DFT results

| Compound | Symmetry | Case | Functional | Remark | Result | observed |
|---|---|---|---|---|---|---|
| rutile SnO2 | P42/mnm | Al on Sn's site next to In on Sn's site | r2SCAN | - | lowest energy found at a separation of 4.76 Å relative to the nearest-neighbor pair (charge state -2) -0.09 eV | - |
| Ba3NiSb2O9 | P63/mmc | - | r2SCAN+U | - | energy above the convex hull 0.0 meV atom⁻¹; ρ 6.66 g/cm^3; SOC-corrected formation energy -2.342 eV atom⁻¹ | Ba3NiSb2O9 (hexagonal elpasolite, P63mc): density 6.64 g/cm³ |
| 3R-MoTe2 | R3m | - | r2SCAN+rVV10 | - | mean atomic volume 25.8 A^3/atom | MoTe2 (P63/mmc): volume 24.96 Å³/atom (diffraction) |
| orthorhombic BaSiN₂ | Cmce | substitutional C on the N site (C_N), Wyckoff position 8e (0.25, 0.4, 0.25), at the chemical potential limit most favorable to the defect | r2SCAN with HSE06 band edges | - | formation energy in the +1 charge state with the Fermi level at the valence band maximum 1.07 eV; formation energy in the 0 charge state with the Fermi level at the valence band maximum 1.68 eV; formation energy in the -1 charge state with the Fermi level at the valence band maximum 3.23 eV | - |
| orthorhombic Sr₃CaO₄ | Cmmm | (201) face, Sr₃CaO₄ termination above Sr₃CaO₄ | r2SCAN | - | surface energy 0.63 J/m² | - |
| orthorhombic HoCuS₂ | Pnma | (001) face, Cu termination above half a plane of S and 2 Ho | r2SCAN | 4f levels left out | scalar surface stress ½ Tr f (positive if tensile) 0.3 N/m | - |
| monoclinic Ba₄Sn₂O | P2₁/m | (001) face, 2 Ba termination above Sn | r2SCAN | - | surface energy 0.62 J/m² | - |
| orthorhombic Ca₃Al₂Si₂ | Immm | (013) face, Ca termination above Al | r2SCAN | - | outward displacement of the outermost Ca atoms relative to the slab centre -0.35 Å | - |
| quartz (SiO₂) | P3₂21 | substitutional Ge on the Si site (Ge_Si) | r2SCAN | - | (0/-) thermodynamic transition level above the valence band edge 6.19 eV | - |
| cubic In₇AlAs₈ | F-43m | As-on-In antisite (As_In), 4a site at (0, 0, 0) | r2SCAN+rVV10 with HSE06 band edges | further charges may be stable | no. of unpaired electrons for defect charge +2 0.00; no. of unpaired electrons for defect charge +1 1; no. of unpaired electrons for defect charge 0 0.00 | - |
| baddeleyite-type HfO₂ | - | Al–vacancy complex (Al_Hf–V_O) | PBE0 | - | (2+/+) thermodynamic transition level above the valence band edge 0.91 eV; (+/0) thermodynamic transition level above the valence band edge 4.66 eV; (0/-) thermodynamic transition level above the valence band edge 4.96 eV; (-/2-) thermodynamic transition level above the valence band edge 5.99 eV | - |
| tetragonal Sc₂AuGa₂ | P4/mbm | (100) face, half a plane of Au termination above Ga | r2SCAN | - | vacuum work function 4.21 eV | - |